DFT-PBEsol predicts that AgGa3P2Se2 (space group P-4m2, No. 115) has a lowest optical-branch frequency at the BZ center (negative for an imaginary mode) of 30.27 cm^-1.
DFT-r2SCAN gives strontium aluminum niobate (Sr2AlNbO6) (space group I4/m, No. 87) (remark: doubtful) a Debye characteristic temperature from elastic data of 667.7 K.
DFT-PBEsol predicts that Ge2Si (space group P-3m1) (+1.5% biaxial strain in the (0001) plane) (remark: doubtful: the gap is so narrow that the bands may be crossed or inverted) has a theoretical smallest direct gap of 0.136 eV.
PET-OMAD-S (machine-learned potential) gives HfPdAgCd (space group F-43m, No. 216) a lowest optical-branch frequency at the BZ center (negative for an imaginary mode) of 104.2 cm^-1.
DFT-PBEsol predicts that SnGeSi (space group Imm2) has a formation energy per atom of 0.3 eV atom⁻¹.
DFT-r2SCAN predicts that HfSiGe2O8 (space group Pmmm, No. 47) has a formation energy per atom of -2.4 eV atom⁻¹.
DFT-PBEsol gives scandium niobate (ScNbO4) (space group C2/m, No. 12) (under biaxial strain of +1.6% in the (001) plane) an atomic volume of 14 Å³ per atom.
SevenNet-l3i5 (machine-learned potential) predicts that Ag2Al2STe3 (space group C2, No. 5) (under an applied pressure of 1.5 GPa) has an atomic volume of 28 Å³ per atom.
rev-vdW-DF2 predicts that ScTiIr2 (space group Cmmm, No. 65) (in the ScHfIr2 lattice) has a mean density of states in a window of roughly ±0.2 eV centred on EF of 0.702 states/eV per atom and an average Fermi velocity of 3.922 10⁵ m/s.
DFT-HSE06 predicts that linzhiite (iron disilicide) has an atomic volume of 12 Å³ per atom. As measured, it has a volume of 12.88 Å³/atom (diffraction).
DFT-HSE06 gives LuSc2InN4 (space group P4/mmm, No. 123) a theoretical bandgap of 1.4 eV.
DFT-PBEsol predicts that Sn2GeSiAs4 (space group I-42m, No. 121) (remark: doubtful: it relaxed to a cell whose proportions differ from the given one's by over 8%; without LO-TO splitting) has an ω_max(Γ) of 337 cm^-1.
DFT-r2SCAN predicts that Zr3ZnGa3Ge2 (space group P-62m) has an atomic volume of 17 Å³ per atom.
rVV10 gives ottemannite tin sesquisulfide (under biaxial strain of -1% in the (001) plane) (remark: without LO-TO splitting) an ω_max(Γ) of 295 cm^-1.
rVV10 gives Ge2P2Te5 (space group P-3m1, No. 164) a VRH shear modulus G of 27.15 GPa, a Young's modulus (Voigt–Reuss–Hill average) of 66.83 GPa, a C11 of 91.88 GPa, a C12 of 21.55 GPa and a C13 of 27.61 GPa.
rMS-RPBEl predicts that Cs2MgTiTe4 (space group I-42m, No. 121) has a formation energy per atom of -0.9 eV atom⁻¹.
DFT-PBEsol predicts that Ca2S3O3 (space group C2, No. 5) has an atomic volume of 17 Å³ per atom.
r²SCAN-L gives SrMgO2 (space group P4/nmm, No. 129) (remark: doubtful) a harmonic mean of the directional hole effective masses of 1.511 m0.
DFT-r2SCAN gives Ni4Ga3Ge (space group P4/mmm, No. 123) a lowest optical-branch frequency at the BZ center (negative for an imaginary mode) of 61.85 cm^-1.
HSE06+D3(BJ) gives BiSbTe5 (space group Cm) (-3% uniaxial strain along [010]) a theoretical smallest direct gap of 1.067 eV.
DFT-r2SCAN predicts that Cu2GaBSe4 (space group I-4) has a lowest optical-branch frequency at the BZ center (negative for an imaginary mode) of 68.32 cm^-1.
DFT (LDA) gives NbIrAl2 (space group P4/mmm, No. 123) a mean density of states in a window of roughly ±0.2 eV centred on EF of 0.282 states/eV per atom, an average Fermi velocity of 6.278 10⁵ m/s, a VRH shear modulus G of 97.97 GPa, a Young's modulus (Voigt–Reuss–Hill average) of 252.0 GPa, a C11 of 357.8 GPa and a C12 of 108.0 GPa.
PET-OMAD-S (machine-learned potential) gives CaMg5As4 (space group P-3m1, No. 164) (remark: without LO-TO splitting) an ω_max(Γ) of 281 cm^-1.
DFT-r2SCAN predicts that Rh2PtCu3 (space group Amm2, No. 38) ([100], [010] shear strain component = +6.75%) (remark: without LO-TO splitting) has an ω_max(Γ) of 249 cm^-1.
PBEsol on HSE06 bands + SOC gives AlBN2 (space group P3m1) (at 6 GPa) a one-third of the trace of the electron mobility tensor at 300 K of 156.4 cm2/V·s, an electron mobility (⊥ c, 300 K) of 111.8 cm2/V·s and a c-axis electron mobility at 300 K of 245.7 cm2/V·s.
PET-OMAD-S (machine-learned potential) gives Hf3AlN2 (space group Immm, No. 71) a formation energy per atom of -1.0 eV atom⁻¹.
MACE-MPA-0 (machine-learned potential) predicts that InSbNAs (space group R3m, No. 160) has a formation energy per atom of 0.3 eV atom⁻¹.
DFT (LDA) predicts that In2AlGaSe4 (space group I-42m, No. 121) (remark: without LO-TO splitting) has an ω_max(Γ) of 368 cm^-1.
rSCAN gives TaB (space group Cmcm) (-0.75% uniaxial strain along [001]) a mean density of states in a window of roughly ±0.2 eV centred on EF of 0.206 states/eV per atom and an average Fermi velocity of 6.696 10⁵ m/s.
DFT-PBEsol predicts that kesterite copper zinc germanium sulfide (under biaxial strain of +2% in the (100) plane) has a strain energy Es of 4.466 meV/atom and a mean in-plane stress (negative in compression) of 1.947 GPa.
r²SCAN+D3(BJ) gives ordered Mg0.75Zn0.25O (space group Pmmm, No. 47) (under biaxial strain of -2.4% in the (001) plane) a theoretical smallest direct gap of 4.519 eV.
vdW-DF-cx gives La4IrZn3 (space group P4/mmm) a mean density of states in a window of roughly ±0.2 eV centred on EF of 0.833 states/eV per atom.